Calculated properties

At the OFR2 level, Ga2Al2PAs3 (Fmm2) (-1.5% biaxial strain in the (001) plane) shows a calculated lowest direct bandgap of 1.570 eV.
At the HSE level, LaAlSe2 (P21, monoclinic) shows a calculated lowest direct bandgap of 1.275 eV.
At the BLYP level, InAl2As3 (P3m1) shows a calculated lowest direct bandgap of 0.373 eV.
At the DFT-LDA level, Cs2N3I (P4/mbm, tetragonal) shows a calculated lowest direct bandgap of 4.012 eV.
According to HSE06+D3(BJ), LiSO3F (C2/m) (-0.75% biaxial strain in the (001) plane) has a calculated lowest direct bandgap of 8.222 eV, a strain energy of 0.249 meV per atom and a ⟨σ_∥⟩ (tension positive) of -0.411 GPa.
At the QSGW level, Cl (P21/c, monoclinic) (at 1.5 GPa) shows a calculated lowest direct bandgap of 5.804 eV.
At the evGW0@r2SCAN level, ZrSn2S3Se3 (P3m1, trigonal) (uniaxially strained by +1.5% along [11-20]) shows a calculated lowest direct bandgap of 2.152 eV.
According to HSE, scheelite-type BaWO4 ((001) plane strained biaxially by -1%) has a calculated lowest direct bandgap of 6.418 eV.
At the HSE level, anatase TiO2 (I41/amd) (+4.5% shear strain between [100] and [001]) shows a calculated lowest direct bandgap of 3.991 eV. As measured, unstrained TiO2 (anatase, I41/amd) has a smallest direct gap of 3.5 eV.
At the GGA-PBEsol level, LiLu2NbO6 (R3, rhombohedral) shows a calculated lowest direct bandgap of 3.806 eV.
At the GW (G₀W₀@HSE06) level, CdTiO3 (R3c, rhombohedral) shows a calculated lowest direct bandgap of 4.333 eV. In the lab, CdTiO3 (Pnma) shows a band gap of 2.8 eV (powder, diffuse reflectance).
According to HSE, Sr3Ag2Mg2P4 (P-3m1, trigonal) has a calculated lowest direct bandgap of 1.313 eV.
At the MGGAC level, In3AlAs4 (P3m1, trigonal) ((0001) plane strained biaxially by -0.75%) shows a calculated lowest direct bandgap of 1.488 eV.
According to GGA-PBEsol, CaPbO3 (C2/m, monoclinic) has a calculated lowest direct bandgap of 1.155 eV.
According to HSE06+D3(BJ), Zr2TiSSe5 (Cm) (at 2 GPa) has a calculated lowest direct bandgap of 0.562 eV.
At the r2SCAN50 level, C5Sb4 (R3c) shows a calculated lowest direct bandgap of 1.720 eV.